Calculated properties

| crystal | symmetry | system | functional | remark | result | measured |
|---|---|---|---|---|---|---|
| MnFe2Ni | P4mm | Al substituting for Ni, 1 in 9 | GGA-PBEsol | doubtful: the cells may be in different spin or electronic states, so their differences needn't come from the stated change | spin polarisation near the Fermi level -4.29 %; net spin moment of the cell 23.38 μB; largest spin moment on one atom 2.291 μB | - |
| tetragonal Mn3FeAl4 | P4/mmm, tetragonal | Ni_Fe center, 1/4 substitution | GGA-PBEsol | doubtful | spin polarisation near the Fermi level -30.78 %; net spin moment of the cell 26.25 μB | - |
| TmCo2Ge2 | I4/mmm | (100) surface, 3.9 Å film | LDA+U | - | spin polarisation near the Fermi level 16.22 %; largest spin moment on one atom 1.046 μB | - |
| FeCo4Ga3 | P4/mmm | - | r2SCAN+rVV10 | doubtful | spin polarisation near the Fermi level 22.59 % | - |
| tetragonal ZnMnAsO | P4mm, tetragonal | As_i^0 center, 32-atom host supercell | r²SCAN | - | spin polarisation near the Fermi level 17.54 %; net spin moment of the cell 0.958 μB; largest spin moment on one atom 4.100 μB | - |
| InCrO2 | R-3m | (11-20) surface, 6.0 Å film | GGA-PBEsol | - | spin polarisation near the Fermi level 72.38 %; largest spin moment on one atom 2.302 μB | - |
| orthorhombic Ti2TaCo8Al | Pmm2, orthorhombic | Zr_Ti center (next to 2 Al, 12 Co and 2 Ti), 1/4 substitution | GGA-PBEsol | doubtful: two programs disagree under PBEsol | spin polarisation near the Fermi level -13.42 %; net spin moment of the cell 4.649 μB | - |
| tetragonal RbCoF3 | P4/mmm, tetragonal | Cu_Co center, 1/6 substitution | r²SCAN | - | spin polarisation near the Fermi level 6.46 %; net spin moment of the cell 2.463 μB; largest spin moment on one atom 2.825 μB | - |
| cubic TiTaMnIr(1 1 0) surface | F-43m, cubic | film 4.3 angstroms in thickness | rMS-RPBEl | doubtful | spin polarisation near the Fermi level -21.68 %; largest spin moment on one atom 1.749 μB | - |
| LaCoAs2 | I4/mmm | neutral Co vacancy, 32-atom cell | r²SCAN | - | spin polarisation near the Fermi level 3.73 %; net spin moment of the cell 6.335 μB; largest spin moment on one atom 1.158 μB | - |
| cubic HfMn | Fd-3m, cubic | Y_Hf center, 1/12 substitution | r²SCAN | doubtful | spin polarisation near the Fermi level -0.66 % | - |
| Heusler NbCo2Al | Fm-3m, cubic | - | GGA-PBEsol | doubtful: the average over energy may be far from the value at the Fermi level itself, and can even change the other way | spin polarisation near the Fermi level 15.60 % | - |
| ferberite (FeWO4) | P2/c | - | r²SCAN | - | spin polarisation near the Fermi level -95.19 %; largest spin moment on one atom 3.546 μB | ordered moment 4.75 μB (for Fe, 30 K, neutron powder diffraction) |
| MnCu2Al Heusler alloy(1 1 0) surface | - | film 4.1 angstroms in thickness | HSE | doubtful | spin polarisation near the Fermi level -19.72 % | - |
| rhombohedral Ru3Co5Si8 | R3, rhombohedral | Ir_Co center (next to 7 Si), 1/10 substitution | GGA-PBEsol | - | spin polarisation near the Fermi level -7.44 %; largest spin moment on one atom 0.392 μB | - |
| tetragonal FeZn2(1 1 0) surface | I4/mmm, tetragonal | film 9.1 angstroms in thickness | r²SCAN | doubtful | spin polarisation near the Fermi level -43.87 % | - |
| cubic BaSrTiRuO6 | F-43m, cubic | - | GGA-PBEsol | - | spin polarisation near the Fermi level -32.61 %; shear modulus (Hill average) 103.8 GPa; Young's modulus (Hill average) 262.9 GPa; highest zone-centre vibration of the computed cell 769.3 cm⁻¹; largest spin moment on one atom 1.129 μB; Poisson's ratio (Hill average) 0.267 | - |
| HfTiIr4Zn2 | P4/mmm | Mn substituting for Ti, 1 in 4 | r²SCAN | - | spin polarisation near the Fermi level 39.20 %; net spin moment of the cell 3.679 μB; largest spin moment on one atom 3.729 μB | - |
| trigonal Ba3ScTi2O9 | P-3m1, trigonal | - | TASK | doubtful | spin polarisation near the Fermi level -50.22 % | - |
| monoclinic MoGe2O6(0 0 1) surface | C2/c, monoclinic | film 7.9 angstroms in thickness | HSE | - | spin polarisation near the Fermi level 100 %; largest spin moment on one atom 0.586 μB | - |
| hexagonal Sr2NiCuSb2 | P-6m2, hexagonal | Co_Ni center, 1/4 substitution | r²SCAN | - | spin polarisation near the Fermi level -19.70 %; net spin moment of the cell 2.393 μB; largest spin moment on one atom 1.947 μB | - |
| tetragonal V3Fe2 | P4/mmm, tetragonal | - | GGA-PBEsol | doubtful: two programs disagree under PBEsol | spin polarisation near the Fermi level 44.04 % | - |
| tetragonal PrIr2Ge2(1 0 0) surface | P4/nmm, tetragonal | film 4.2 angstroms in thickness | GGA-PBEsol | - | spin polarisation near the Fermi level 68.31 %; largest spin moment on one atom 1.812 μB | - |
| rhombohedral Fe6Ga(0001) surface | R-3m, rhombohedral | film 17.1 angstroms in thickness | HSE | doubtful | spin polarisation near the Fermi level -42.99 % | - |